compound; space group; case; functional; result; expt.
hexagonal Li3P; P63/mmc, #194; +1% equibiaxial strain in (11-20); DFT (PBE); cell volume per atom 15.1 A^3/atom; unstrained Li3P (P63/mmc): volume = 14.63 Å³/atom (167 K, diffraction)
NaI; Fm-3m; -; PET-OMAD-S+D3(BJ) (machine-learned potential); "longitudinal sound velocity vl (polycrystalline) 2.911 km/s; polycrystalline shear wave velocity 1.637 km/s; Debye temperature from elastic wave velocities 173.6 K"; longitudinal speed of sound = 2.72 km/s (298 K), transverse speed of sound = 1.518 km/s (NaCl structure, polycrystal, derived from elastic constants and density, VRH average), Debye temperature = 164 K (rocksalt, calorimetric, low-temperature limit)
BaSrZr2O6; Amm2, #38; +1.2% [001] uniaxial strain; HSE06 hybrid DFT; calculated smallest direct gap 5.127 eV; -
PtS2; P-3m1, #164; -; GFN1-xTB (tight binding); lowest zone-centre optic mode frequency (negative when imaginary) -233.9 cm^-1; -